{"compound": "scheelite-type CaMoO4", "system": "start: r²SCAN", "method": "G0W0 from r2SCAN", "lowest direct QP gap from one-shot GW starting from r2SCAN [eV]": 5.72, "G₀W₀/r²SCAN gap difference Eg(direct) − Eg(fundamental) [eV]": 0.00, "experimental value": "band gap = 4.76 eV (single crystal, optical absorption edge)"}
{"compound": "Cd2Zn2TeSe3", "space_group": "C2, #5", "system": "start: r²SCAN", "method": "G0W0 from r2SCAN", "lowest direct QP gap from one-shot GW starting from r2SCAN [eV]": 1.99, "G₀W₀/r²SCAN gap difference Eg(direct) − Eg(fundamental) [eV]": 0.00}
{"compound": "coesite (SiO2)", "system": "start: r²SCAN", "method": "G0W0 from r2SCAN", "lowest direct QP gap from one-shot GW starting from r2SCAN [eV]": 9.75, "G₀W₀/r²SCAN gap difference Eg(direct) − Eg(fundamental) [eV]": 0.21, "experimental value": "SiO2 (P42/mnm): optical gap = 8.75 eV (single crystal, 290 K, optical absorption threshold)"}
{"compound": "Ag2CdSiTeSe3", "space_group": "Cm, #8", "system": "start: r²SCAN", "method": "G0W0 from r2SCAN", "lowest direct QP gap from one-shot GW starting from r2SCAN [eV]": 1.38, "G₀W₀/r²SCAN gap difference Eg(direct) − Eg(fundamental) [eV]": 0.03}